Calculated properties

According to DFT (r2SCAN), YScTaNbO8 (P2) (-2.4% uniaxial strain along [001]) has a direction-averaged hole mass m_h (harmonic mean) of 1.895 m0, a strain energy E_s of 5.056 meV per atom and a tension-positive uniaxial stress of -5.296 GPa.
At the LAK level, tetragonal magnesium lanthanum oxide (MgLa2O4) (I4/mmm, tetragonal) shows an electron effective mass m* of 0.57 m0.
According to DFT-PBE, Zr3GeO8 (I-42m) has an average volume per atom of 11.2 Å3/atom. Measurements on Zr3GeO8 (I-42m) find a volume of 10.91 Å³/atom (diffraction).
According to DFT-PBE, hexagonal scandium bismuth antimonide (Sc6BiSb) (P-6m2, hexagonal) has an a of 6.454 Å, a c of 5.118 Å, a D_calc of 5.402 g/cm^3 and an average nearest-neighbor distance of 3.163 Å.
At the DFT-PBE level, Co2CrSi Heusler alloy shows an average volume per atom of 11.2 Å3/atom.
At the DFT (r2SCAN) level, hexagonal yttrium lutetium ruthenium carbide (YLuRu6C4) (P6/mmm, hexagonal) ((0001) biaxial strain, ε_∥ = +2.25%, ε_⊥ = 0) shows a DOS near E_F (about ±0.4 eV) of 0.417 states/eV per atom, a strain energy E_s of 23.04 meV per atom and a mean in-plane stress σ_∥ (positive = tensile) of 12.73 GPa.
At the DFT-PBE level, monoclinic platinum palladium nickel silicide (PtPdNi2Si4) (Pm, monoclinic) (-1.2% (001) biaxial strain) shows a computed band-gap energy of 0.00 eV.
At the DFT-PBE level, Sb2GaP2As (P3m1) shows an average volume per atom of 30.6 Å3/atom.
At the CHGNet 0.3.0+D3(BJ) (machine-learned potential) level, InAlN2 (R-3m) (+1% biaxial strain in the (0001) plane) shows an average volume per atom of 10.6 Å3/atom.
At the HSE06@PBE level, rhombohedral K4BePAs (R3m, rhombohedral) shows a computed band-gap energy of 1.59 eV.
At the HSE06@PBE level, monoclinic Zn4SSe3 (Pm, monoclinic) shows a computed band-gap energy of 2.40 eV.
According to LDA+U, monoclinic KCuH2Te2 (Pm, monoclinic) has a direction-averaged hole mass m_h (harmonic mean) of 0.464 m0.
According to PET-OMat-S (machine-learned potential), Li2Cu2SnS4 (I-42m) (remark: without LO-TO splitting) has a highest-frequency Γ mode without LO–TO splitting of 413 1/cm.
At the DFT-PBEsol level, trigonal scandium aluminum gallium nitride (ScAlGaN3) (P3m1, trigonal) shows a θ_D from the mean sound velocity of 807.0 K.
At the DFT (r2SCAN) level, monoclinic Ta-W-Mo compound Ta2W2Mo3 (C2/m, monoclinic) (-2.4% (001) biaxial strain) shows a DOS near E_F (about ±0.2 eV) of 0.427 states/eV per atom, a strain energy E_s of 21.46 meV per atom and a mean in-plane stress σ_∥ (positive = tensile) of -8.681 GPa.
At the MACE-MPA-0 (machine-learned potential) level, orthorhombic sodium lithium aluminum sulfide (NaLiAl2S4) (C2221, orthorhombic) shows an E_f of -1.22 eV per atom.
According to SCAN, tetragonal lead iron niobium oxide (Pb2FeNbO6) (P4/mmm, tetragonal) (-1.6% (001) biaxial strain) has a net spin moment of 0.47 Bohr magnetons per atom.
At the DFT (r2SCAN) level, hexagonal lanthanum platinum boride (LaPt3B) (P6/mmm, hexagonal) (+1.6% (0001) biaxial strain) shows an average volume per atom of 17.6 Å3/atom.
According to PET-OMat-S (machine-learned potential), rhombohedral yttrium scandium gallium nitride (Y2Sc2GaN5) (R3m, rhombohedral) has an average volume per atom of 12.4 Å3/atom.
At the DFT (LDA) level, monoclinic CdZn3Se2Te2 (Pm, monoclinic) (under 0.5 GPa) shows an electron effective mass m* of 0.07 m0.
According to SevenNet-l3i5 (machine-learned potential), hexagonal Ti3Co3GeSi2 (P-62m, hexagonal) (under 12 GPa) has an average volume per atom of 12.4 Å3/atom.
At the PET-OMat-S (machine-learned potential) level, trigonal Ru-Ir-Ni compound Ru2IrNi (P3m1, trigonal) shows a stiffness matrix element C44 of 99.43 GPa, a Poisson's ratio (Voigt–Reuss–Hill average) of 0.293, a polycrystalline longitudinal sound velocity of 5.639 km/s, a transverse wave speed c_T in a polycrystalline solid of 3.053 km/s and a θ_D from the mean sound velocity of 427.4 K.
According to DFT-PBEsol, tetragonal ZrO2 has an average volume per atom of 11.1 Å3/atom. As measured, it has a volume of 11.13 Å³/atom (diffraction).
At the PBEsol+SOC level, monoclinic lanthanum tantalum niobium oxide (La2TaNbO8) (C2, monoclinic) (-2.25% (100) biaxial strain) shows a computed band-gap energy of 3.68 eV.